Simulation summary

N12 run on tetragonal Sc6CoNi3Zn2 [I4mm] finished: atomic volume = 16.1 Å^3/atom
HSE06 hybrid DFT run on hexagonal AuCu5 [P-62m] (remark: doubtful: it includes the strain energy of another functional's geometry) finished: heat of formation = -0.02 eV/atom
DFT (PBEsol) run on trigonal Ge4SiC3 [P3m1] finished: frequency of the lowest Γ-point optical mode (negative values denote imaginary frequencies) = 45.81 cm^-1
r2SCAN+D3(BJ) run on cinnabar (HgS), (0001) in-plane biaxial strain of +2% (remark: without LO-TO splitting) finished: highest Γ-point phonon frequency = 342 cm^-1 [experiment: unstrained HgS (P3121): highest zone-centre phonon = 342 cm⁻¹ (Raman and infrared spectroscopy)]
rVV10 run on rhombohedral AlB4N4P [R3m], [11-20], [1-100] shear strain component = +3.6% finished: density of states N(E) averaged over approximately EF ± 0.2 eV = 0.027 states/eV per atom
r2SCAN+rVV10 run on orthorhombic Mg2CdZnO4 [Pmmm] finished: average electron effective mass = 0.25 m_e
WC run on monoclinic Ir2Rh2Cu [Cm] finished: calculated band gap = 0.00 eV
MACE-MPA-0 (machine-learned potential) run on orthorhombic Cu3Zn5 [Cmmm] finished: Hill shear modulus = 29.50 GPa, VRH Young's modulus = 80.24 GPa, Poisson's ratio (Hill) = 0.360, longitudinal acoustic velocity (polycrystalline average) = 4.086 km s⁻¹, vt (polycrystal) = 1.913 km s⁻¹, ΘD (elastic) = 270.4 K
SevenNet-0 (machine-learned potential) run on monoclinic ZrTiN2O [C2/m] (remark: without LO-TO splitting) finished: highest Γ-point phonon frequency = 593 cm^-1
r2SCAN meta-GGA run on tetragonal CuZn3 [I4/mmm] finished: resistivity ρ at 300 K = 4.0 μΩ-cm
r2SCAN+rVV10 run on triclinic Ge4S5O3 [P1] finished: ΔH_mix relative to GeO2 (P41212) and GeS2 (P41212) = 59.55 meV per atom
HSE06+D3(BJ) run on trigonal HfRe3S6Te2 [P3m1] finished: atomic volume = 18.8 Å^3/atom
r2SCAN meta-GGA run on Lu2InSn3O6 [C2/m], -2% biaxial strain in the (010) plane finished: frequency of the lowest Γ-point optical mode (negative values denote imaginary frequencies) = 43.57 cm^-1
MACE-MPA-0 (machine-learned potential) run on tetragonal Sr2Pd [I4/mmm] finished: incompressibility = 21 GPa
DFT-LDA run on trigonal TaNb5S6 [P-31m] finished: atomic volume = 15.1 Å^3/atom
PET-OMat-S (machine-learned potential) run on tetragonal CsCo2P2 [I4/mmm], +1.6% uniaxial deformation along [001], cell otherwise fixed (remark: without LO-TO splitting) finished: highest Γ-point phonon frequency = 375 cm^-1
PET-OMat-S (machine-learned potential) run on rhombohedral InAlO3 [R3m], at a pressure of 12 GPa finished: atomic volume = 10.6 Å^3/atom
HSE06 hybrid DFT run on tetragonal SrCaTe6 [P-4] finished: calculated band gap = 1.15 eV
DFT (PBEsol) run on hexagonal Sc2N [P63mc] finished: frequency of the lowest Γ-point optical mode (negative values denote imaginary frequencies) = 55.07 cm^-1, basal-plane resistivity due to electron-phonon scattering at room temperature = 28.91 μΩ-cm, c-axis resistivity due to electron-phonon scattering at room temperature = 61.21 μΩ-cm, electron-phonon coupling constant λ = 0.291, 300 K electron mean free path = 4.582 nm
r2SCAN+D4 run on bixbyite In2O3 [Ia-3] finished: orientationally averaged electronic relative permittivity εr,∞ = 4.318, direction-averaged n(0) = 2.078, double refraction (ne − no) = 0.000 [experiment: electronic permittivity = 3.95, refractive index = 2.05 (298 K, at photon energy near the band gap)]
HISS run on scheelite CaWO4 finished: calculated band gap = 6.71 eV
DFT-LDA run on B2 RuGa finished: density of states N(E) averaged over approximately EF ± 0.4 eV = 0.804 states/eV per atom
MACE-MPA-0 (machine-learned potential) run on tetragonal Ag2Ga5Al [I4/mmm] finished: C11 = 45.46 GPa, C12 = 55.85 GPa, C13 = 46.04 GPa, C33 = 55.91 GPa, C44 = -5.48 GPa
r2SCAN meta-GGA run on monoclinic Cs2KTl3I6 [Cm] finished: average electron effective mass = 0.40 m_e